Calculated properties

PdNi$_7$Si$_4$ in P$\bar{3}$m1, under 5 GPa
functional: PET-OMAD-S (machine-learned potential)
volume: 10.8 Å³/atom

ordered In$_{0.75}$Ga$_{0.25}$P$_{0.5}$As$_{0.5}$ in Cm, uniaxially strained by +0.5% along [010]
functional: DFT-PBEsol
volume: 25.4 Å³/atom

RuCoSi$_4$ in R$\bar{3}$m, under 3 GPa
functional: MACE-MPA-0 (machine-learned potential)
volume: 13.8 Å³/atom

tetragonal MoO$_2$
functional: PET-OMat-S (machine-learned potential)
volume: 12.0 Å³/atom
measured: volume = 11.02 Å³/atom (diffraction)

Sr2ZnN2 in I4/mmm, +1% biaxial strain in the (001) plane
functional: DFT-PBEsol
volume: 18.8 Å³/atom
measured: unstrained Sr2ZnN2 (I4/mmm): volume = 19.24 Å³/atom (diffraction)

In$_2$GeS in R3m
functional: DFT (LDA)
volume: 27.0 Å³/atom

hexagonal InGaO3 in P63/mmc, +3% uniaxial strain along [0001]
functional: MACE-MPA-0+D3(BJ) (machine-learned potential)
volume: 12.0 Å³/atom
measured: unstrained InGaO3 (P63/mmc): volume = 11.42 Å³/atom (diffraction)

ZnTe in P6$_3$mc, under 4 GPa
functional: PET-MAD-S 1.6+D3(BJ) (machine-learned potential)
volume: 26.1 Å³/atom
measured: ZnTe (F-43m) at ambient pressure: volume = 28.22 Å³/atom (diffraction)

Rb2AgPO4 in P21/m, at 3 GPa
functional: PET-MAD-S 1.6 (machine-learned potential)
volume: 15.7 Å³/atom

cubic perovskite BaZrO$_3$, input structure in space group P4mm
functional: SevenNet-l3i5 (machine-learned potential)
volume: 15.4 Å³/atom
measured: volume = 14.73 Å³/atom (diffraction)

Cs3Ti2CrF12 in Amm2
functional: PET-OMat-S (machine-learned potential)
volume: 19.2 Å³/atom

Cd$_2$Hg$_5$Te$_7$ in R3m
functional: WC
volume: 35.4 Å³/atom